DFT results

* cubic Cu1 O6 Sb1 Sr2 [Fm-3m]: PBEsol mean atomic volume 12.2 Å³/atom
* LiInO$_2$ (lithium indium oxide) [P6$_3$/mmc, hexagonal]: PBEsol mean atomic volume 13.5 Å³/atom
* O'3-sodium nickel oxide [C2/m, monoclinic]: PBE (remark: not the ground state) mean atomic volume 10.2 Å³/atom [measured: volume 9.98 Å³/atom (diffraction)]
* CdS (cadmium sulphide) [P6$_3$mc, hexagonal], at p = 1.5 GPa: PBE mean atomic volume 25.3 Å³/atom [measured: CdS (F-43m) at ambient pressure: volume 24.81 Å³/atom (diffraction)]
* LaAgO2 [R-3m], at 10 GPa: PET-OMat-S (machine-learned potential) mean atomic volume 18.0 Å³/atom
* Y$_2$CdTe$_4$ [Fd$\bar{3}$m, cubic], at p = 1.5 GPa: SevenNet-l3i5 (machine-learned potential) mean atomic volume 35.0 Å³/atom
* Er$_3$Ni$_6$As$_2$P$_4$ [Immm, orthorhombic]: PBE mean atomic volume 14.6 Å³/atom
* InGa$_3$Al$_2$N$_6$ [Cm, monoclinic], (001)-plane biaxial strain: +1.5%: PET-OMat-S (machine-learned potential) mean atomic volume 12.2 Å³/atom
* ZnSnPbBr$_6$ [P312, trigonal], at p = 8 GPa: r2SCAN mean atomic volume 26.6 Å³/atom
* LuAl$_3$O$_6$ [R3, rhombohedral]: PBE mean atomic volume 9.9 Å³/atom
* LaCeH$_6$ [R$\bar{3}$m, rhombohedral], (11$\bar{2}$0)-plane biaxial strain: +1.5%: PBE mean atomic volume 10.7 Å³/atom
* wurtzite zinc sulphide: PBEsol mean atomic volume 19.2 Å³/atom [measured: volume 19.81 Å³/atom (diffraction)]
* K2AgNbS4 [Fddd]: PBE mean atomic volume 29.0 Å³/atom [measured: volume 27.62 Å³/atom (diffraction)]
* ordered Sn$_{0.5}$Si$_{0.5}$C [P$\bar{4}$m2, tetragonal]: PBE mean atomic volume 13.2 Å³/atom
* Sn$_2$BiTaO$_6$ [P4/mmm, tetragonal]: r2SCAN mean atomic volume 15.0 Å³/atom
* CoNiO2 [R-3m], -1.2% biaxial strain in the (11-20) plane: rigid-ion Morse (force field) mean atomic volume 9.2 Å³/atom
* TaCo$_7$ [P4/mmm, tetragonal]: PBEsol mean atomic volume 11.1 Å³/atom
* ReSSe [R3m, rhombohedral]: PBE+D3(BJ) mean atomic volume 17.8 Å³/atom
* Ti$_3$Nb$_3$Al$_2$C$_4$ [P3m1, trigonal], under uniaxial strain of +2% in the [11$\bar{2}$0] direction: PET-MAD-S 1.6 (machine-learned potential) mean atomic volume 13.1 Å³/atom
* hexagonal tungsten(VI) oxide [P6/mmm, hexagonal], under uniaxial strain of +0.5% in the [11$\bar{2}$0] direction: MACE-MPA-0 (machine-learned potential) mean atomic volume 15.8 Å³/atom [measured: unstrained WO3 (P6/mmm): volume 14.99 Å³/atom (diffraction)]
* Cd$_2$ZnSTe$_2$ [Imm2, orthorhombic], (001)-plane biaxial strain: -2%: LDA mean atomic volume 27.0 Å³/atom
* SmAlGe [I41md]: PET-OMat-S (machine-learned potential) mean atomic volume 21.9 Å³/atom
* NbIrCoNi [Pmmm, orthorhombic]: PBE mean atomic volume 13.2 Å³/atom
* ordered Sn$_{0.25}$Ge$_{0.75}$O$_2$ [P2, monoclinic], under uniaxial strain of -2% in the [001] direction: rigid-ion Morse (force field) mean atomic volume 9.9 Å³/atom